Computed values

Task: estimate the PBEsol result for the (100) surface of Hf2IrSi2 (space group P4/mbm) (6.2 Å film).
Answer: mean density of states in a window of roughly ±0.2 eV centred on EF 0.624 states/eV per atom

Q: What does PBEsol give for a (112̄0)-oriented surface of yttrium tin carbide (Y₂SnC) (space group P6₃/mmc, no. 194) (5.4 Å slab) (remark: doubtful)?
A: The mean density of states in a window of roughly ±0.2 eV centred on EF is 0.578 states/eV per atom.

Q: What does LDA give for NpRu2Si2 (space group I4/mmm)?
A: The mean density of states in a window of roughly ±0.2 eV centred on EF is 2.287 states/eV per atom, the electron spin polarization in an energy window around EF is 75.01 % and the maximum local spin moment is 3.273 μB.
Experimentally, it has an ordered moment of 1.5 μB (for Np).

Task: estimate the HSEsol result for a (100)-oriented surface of Ni₆GeTe₂ (space group I4mm, no. 107) (3.7 Å slab).
Answer: mean density of states in a window of roughly ±0.2 eV centred on EF 0.417 states/eV per atom